Computed values

C6H6BFO2 [P21/c]; r²SCAN+D3(BJ) (remark: doubtful: two programs disagree under rVV10); reciprocal of the direction-averaged inverse hole effective mass: 3.699 mₑ
Sr2Sb2O7 [C2/m]; DFT-PBEsol; reciprocal of the direction-averaged inverse hole effective mass: 2.066 mₑ
CdSSeSn [P63mc, No. 186]; MS0; reciprocal of the direction-averaged inverse hole effective mass: 0.626 mₑ; median energy of optical excitations: 3.859 eV
2H-AlCuO2, +2.4% uniaxial strain along [11-20], other dimensions held; DFT-PBEsol (remark: doubtful); reciprocal of the direction-averaged inverse hole effective mass: 6.110 mₑ [lab value: unstrained AlCuO2 (delafossite 3R, R-3m): hole mass 0.9 m_e (single crystal, in the basal plane, 300 K, ARPES)]
As2O8Pb3 [C2/m, No. 12], on the lattice of Pb3P2O8; rev-vdW-DF2 (remark: doubtful: it relaxed to a cell whose proportions differ from the given one's by over 8%); reciprocal of the direction-averaged inverse hole effective mass: 1.714 mₑ
Ba3In4O9 [R32, No. 155]; DFT-PBEsol; reciprocal of the direction-averaged inverse hole effective mass: 1.537 mₑ
AlBr6Sb [C2/m, No. 12]; rev-vdW-DF2 (remark: doubtful); reciprocal of the direction-averaged inverse hole effective mass: 1.622 mₑ
C6H10N4O [P-1, No. 2], at 0.5 GPa; r²SCAN+rVV10 (remark: doubtful); reciprocal of the direction-averaged inverse hole effective mass: 5.398 mₑ
BiNaS2 [R3m, No. 160]; WC; reciprocal of the direction-averaged inverse hole effective mass: 0.879 mₑ
Cd2Pb3S5 [I4/mmm, No. 139], +1.5% biaxial strain in the (100) plane, other dimensions held; r²SCAN+rVV10; reciprocal of the direction-averaged inverse hole effective mass: 0.258 mₑ; ΔE vs. the undeformed cell: 4.944 meV/atom; average in-plane stress (σ_xx + σ_yy)/2 (tensile > 0): 2.128 GPa
BiO6Pb2Ta [Pmm2, No. 25]; DFT-PBEsol (remark: doubtful); reciprocal of the direction-averaged inverse hole effective mass: 1.360 mₑ
YBrClI [P-1]; rVV10; reciprocal of the direction-averaged inverse hole effective mass: 3.667 mₑ
CsF4Sb [C2, No. 5]; DFT (LDA) (remark: doubtful: it relaxed to a cell whose proportions differ from the given one's by over 8%); reciprocal of the direction-averaged inverse hole effective mass: 4.828 mₑ
C8H10P2 [P21/c, No. 14]; r²SCAN+D3(BJ)-ATM (remark: doubtful); reciprocal of the direction-averaged inverse hole effective mass: 3.551 mₑ
La8O8Te3S [P4/mmm]; DFT-PBEsol (remark: doubtful); reciprocal of the direction-averaged inverse hole effective mass: 0.565 mₑ
KLaO2 [P63/mmc, No. 194]; DFT-PBEsol (remark: doubtful); reciprocal of the direction-averaged inverse hole effective mass: 1.720 mₑ